Calculated properties

Ga2AlP2As (P3m1, no. 156), Sn_As center, 1-in-4 replacement / PBE0 / theoretical largest spacing between adjacent energy levels near the Fermi level 0.806 eV / theoretical E_gap (HOMO-LUMO) 0.000 eV
MgCd2ZnS4 (P3m1, no. 156) / r2SCAN / theoretical largest spacing between adjacent energy levels near the Fermi level 2.035 eV / theoretical E_gap (HOMO-LUMO) 2.035 eV
HgSnCO (R3m, no. 160) / HSE06 / theoretical largest spacing between adjacent energy levels near the Fermi level 0.356 eV / theoretical E_gap (HOMO-LUMO) 0.356 eV
InGaAl2O6 (R3) / rev-vdW-DF2 / theoretical largest spacing between adjacent energy levels near the Fermi level 3.161 eV / theoretical E_gap (HOMO-LUMO) 3.161 eV
cubic KTaO3 / r2SCAN / theoretical largest spacing between adjacent energy levels near the Fermi level 2.626 eV / theoretical E_gap (HOMO-LUMO) 2.626 eV; vs experimental value: band gap 3.5 eV (powder, diffuse reflectance)
TiSiC2 (P6_3mc, no. 186), Hf_Ti center, 1-in-8 replacement / PBE / theoretical largest spacing between adjacent energy levels near the Fermi level 1.123 eV / theoretical E_gap (HOMO-LUMO) 1.123 eV
Sb4S4BrI3 (Pm), As substituting for S (site 3 of 4), 1 in 8 / PBEsol+D3 (remark: doubtful: the moment doesn't fit the electron count, so bands are partly filled on this k-mesh) / theoretical largest spacing between adjacent energy levels near the Fermi level 0.896 eV / theoretical E_gap (HOMO-LUMO) 0.000 eV
WMoSe2Te2 (P3m1, no. 156) / SCAN / theoretical largest spacing between adjacent energy levels near the Fermi level 0.655 eV / theoretical E_gap (HOMO-LUMO) 0.655 eV
GeSi2N4 (Cc, no. 9), v_N[0] center (site 2 of 4), supercell size: 28 atoms / r2SCAN / theoretical largest spacing between adjacent energy levels near the Fermi level 1.239 eV / theoretical E_gap (HOMO-LUMO) 0.524 eV
Zn3S2Se (P3m1, no. 156) / HSE06@PBE / theoretical largest spacing between adjacent energy levels near the Fermi level 2.699 eV / theoretical E_gap (HOMO-LUMO) 2.699 eV
MgZn2In2O6 (R3m, no. 160), N_O center (next to 1 In and 3 Zn), 16.7% N doping / PBEsol / theoretical largest spacing between adjacent energy levels near the Fermi level 0.551 eV / theoretical E_gap (HOMO-LUMO) 0.000 eV
WMoS4 (P-6m2), under +2.25% of biaxial strain in the (0001) plane / GFN1-xTB (tight binding) / theoretical largest spacing between adjacent energy levels near the Fermi level 0.988 eV / theoretical E_gap (HOMO-LUMO) 0.988 eV; vs experimental value: unstrained WMoS4 (alloy, P63/mmc): band gap 1.4 eV (photoluminescence at ambient conditions)
W2Se3Te (P-1), neutral Se vacancy (site 3 of 3), 24-atom cell / HSE06@PBE / theoretical largest spacing between adjacent energy levels near the Fermi level 1.068 eV / theoretical E_gap (HOMO-LUMO) 1.068 eV
Ga2SeS (P-6m2), Sn substituting for Ga (next to 1 Ga and 3 Se), 1 in 16 / LDA / theoretical largest spacing between adjacent energy levels near the Fermi level 0.526 eV / theoretical E_gap (HOMO-LUMO) 0.000 eV
CdCl2 (C2/m), Mg substituting for Cd, 1 in 12 / HSE06@PBE / theoretical largest spacing between adjacent energy levels near the Fermi level 4.758 eV / theoretical E_gap (HOMO-LUMO) 4.758 eV; vs experimental value: undoped CdCl2 (R-3m): band gap 6.4 eV (single crystal, near-normal-incidence reflectance)
In5AlP6 (P1), neutral In vacancy (site 2 of 5), 24-atom cell / PW91 / theoretical largest spacing between adjacent energy levels near the Fermi level 1.044 eV / theoretical E_gap (HOMO-LUMO) 0.000 eV
HfSiC2 (P3m1, no. 156), P_C center (site 6 of 6), 16.7% P doping / PBE / theoretical largest spacing between adjacent energy levels near the Fermi level 0.419 eV / theoretical E_gap (HOMO-LUMO) 0.000 eV
KLuS2 (R-3m, no. 166), S_i[0] center, supercell size: 28 atoms / HSE06@PBE / theoretical largest spacing between adjacent energy levels near the Fermi level 3.538 eV / theoretical E_gap (HOMO-LUMO) 3.538 eV; vs experimental value: KLuS2 (R-3m): optical gap 4.03 eV (at room temperature, by photoluminescence excitation, on Eu-doped single-crystalline platelets)
SnSi3Ge4 (I2_12_12_1, no. 24) / PBEsol / theoretical largest spacing between adjacent energy levels near the Fermi level 0.289 eV / theoretical E_gap (HOMO-LUMO) 0.289 eV
SnSiO4 (Cmmm, no. 65), Sb_Si center, 1-in-4 replacement / PBEsol / theoretical largest spacing between adjacent energy levels near the Fermi level 0.832 eV / theoretical E_gap (HOMO-LUMO) 0.000 eV
Al4Se3S (P3m1, no. 156), v_S[0] center, supercell size: 32 atoms / PBE+D3(BJ) / theoretical largest spacing between adjacent energy levels near the Fermi level 0.703 eV / theoretical E_gap (HOMO-LUMO) 0.703 eV
Y3ScIn4Al4N12 (P3m1, no. 156), Y_In[0] center (site 1 of 2), supercell size: 24 atoms / HSE03 / theoretical largest spacing between adjacent energy levels near the Fermi level 2.307 eV / theoretical E_gap (HOMO-LUMO) 2.307 eV
GaAl3N4 (Cm, no. 8), v_N[0] center (site 6 of 8), supercell size: 32 atoms / HSE06 / theoretical largest spacing between adjacent energy levels near the Fermi level 2.833 eV / theoretical E_gap (HOMO-LUMO) 0.000 eV; vs experimental value: Al0.75Ga0.25N (alloy, wurtzite, P63mc): band gap 5.25 eV (film, 300 K, deep-UV photoluminescence)
GeTiO4 (Cmmm, no. 65), Li_i[0] center, supercell size: 24 atoms / PBE / theoretical largest spacing between adjacent energy levels near the Fermi level 1.637 eV / theoretical E_gap (HOMO-LUMO) 0.000 eV
Sc2InN3 (P-3m1) / SCAN / theoretical largest spacing between adjacent energy levels near the Fermi level 1.177 eV / theoretical E_gap (HOMO-LUMO) 1.177 eV
TiSnS4 (P-3m1) / r2SCAN / theoretical largest spacing between adjacent energy levels near the Fermi level 0.504 eV / theoretical E_gap (HOMO-LUMO) 0.504 eV
InGaZnO4 (R3m, no. 160), Ge_Ga center, 1-in-4 replacement / r2SCAN / theoretical largest spacing between adjacent energy levels near the Fermi level 1.571 eV / theoretical E_gap (HOMO-LUMO) 0.000 eV; vs experimental value: undoped InGaZnO4 (phase not stated): band gap 3.4 eV
GeSi3O8 (C2) / r2SCAN / theoretical largest spacing between adjacent energy levels near the Fermi level 5.553 eV / theoretical E_gap (HOMO-LUMO) 5.553 eV
ScAlN2 (P3m1, no. 156), Se_N center (site 2 of 6), 1-in-18 replacement / HSE06 / theoretical largest spacing between adjacent energy levels near the Fermi level 3.478 eV / theoretical E_gap (HOMO-LUMO) 0.234 eV / net spin magnetisation per cell 1 μB / max. atomic spin moment m_s 0.141 μB
Sc5Al3N8 (Cmm2), neutral Al vacancy (site 1 of 2), 32-atom cell / LAK (remark: doubtful: the moment doesn't fit the electron count, so bands are partly filled on this k-mesh) / theoretical largest spacing between adjacent energy levels near the Fermi level 1.396 eV / theoretical E_gap (HOMO-LUMO) 0.000 eV
In3P2As (P3m1, no. 156) / SCAN / theoretical largest spacing between adjacent energy levels near the Fermi level 0.532 eV / theoretical E_gap (HOMO-LUMO) 0.532 eV
GaAlN2 (P-4m2, no. 115), O_N center (next to 4 Al), 12.5% O doping / PBE / theoretical largest spacing between adjacent energy levels near the Fermi level 2.282 eV / theoretical E_gap (HOMO-LUMO) 0.000 eV